DFT results

When As₃Ga₅In₃N₅ (Pm) is calculated with r2SCAN-L, the density of states within about 0.4 eV of the Fermi level is 0.196 states/eV per atom.
We ran DFT-PBEsol on CIn₂Zr (P6₃/mmc) and found that its lowest optical phonon at the zone centre (negative if imaginary) is 35.82 cm⁻¹.
We ran SevenNet-l3i5 (machine-learned potential) on TaHf2S4Se2 (P3m1) (remark: doubtful: it includes the strain energy of another functional's geometry) and found that its formation energy is -1.20 eV/atom.
We ran rev-vdW-DF2 on As₄S₅ (P2₁/m) and found that its calculated band gap is 1.40 eV.
When BaCaO₆Ru₂ (Pmn2₁) (at 5 GPa) is calculated with DFT (r2SCAN), the density of states within about 0.4 eV of the Fermi level is 0.796 states/eV per atom.
As measured, Fe3Si (Fm-3m) has a saturation moment per atom of 1.27 μB (D0_3, 6.5 K, bulk, prepared at 800 C). When Fe3Si (Fm-3m) is calculated with r2SCAN+SOC, the net magnetic moment is 1.51 μB/atom.
In the lab, Bi (phase not stated) shows a band gap of 0.8 eV (monolayer, planar honeycomb bonded to SiC(0001), topologically nontrivial gap). We ran HSEsol+SOC on Bi-IV (-2.25% biaxial strain in the (010) plane, other dimensions held) and found that its calculated band gap is 0.00 eV.
We ran SG4 on Ca₂Sb₂Zn (C2/m) and found that its formation energy is -0.69 eV/atom.
When F3Y (Pnma) is measured, the volume is 11.95 Å³/atom (diffraction). We ran SevenNet-l3i5 (machine-learned potential) on F₃Y (Pmmn) and found that its volume is 12.2 Å³/atom.
Experimentally, unstrained Ba2YNbO6 (Fm-3m) has a highest zone-centre phonon of 806 cm⁻¹ (powder, Raman). We ran DFT-PBEsol on Ba2YNbO6 (Fm-3m) (+0.5% uniaxial strain along [111]) (remark: without LO-TO splitting) and found that its highest zone-center phonon frequency is 803 cm-1.
When Ga₄Nb₃O₁₆Ta (C2) (-2.4% uniaxial strain along [001]) is calculated with PET-OMat-S+D3(BJ) (machine-learned potential), the volume is 10.8 Å³/atom.
When Co₃Ga₂Mn (P3̄m1) (+2.4% uniaxial strain along [1-100], other dimensions held) is calculated with DFT-PBEsol, the net magnetic moment is 0.73 μB/atom.
We ran DFT (r2SCAN) on Bi₃ClO₄ (P4/mmm) and found that its density is 8.599 g/cm³, its mean distance to the nearest neighbour is 2.417 Å, its lattice constant a is 3.926 Å, its lattice constant c is 9.099 Å and its mean distance from the Cl site to its 20 nearest neighbours is 3.601 Å.
We ran PET-MAD-S 1.6 (machine-learned potential) on H₆K₂Pd (Fm3̄m) and found that its lowest optical phonon at the zone centre (negative if imaginary) is 131.1 cm⁻¹.
When Fe₄HfZr (P3̄m1) is calculated with DFT (r2SCAN), the transverse speed of sound in a polycrystal is 3.069 km/s and the elastic Debye temperature is 413.3 K.
We ran BEEF-vdW on InNi₂PdSb (P3m1) (+2% biaxial strain in the (0001) plane) and found that its calculated band gap is 0.00 eV.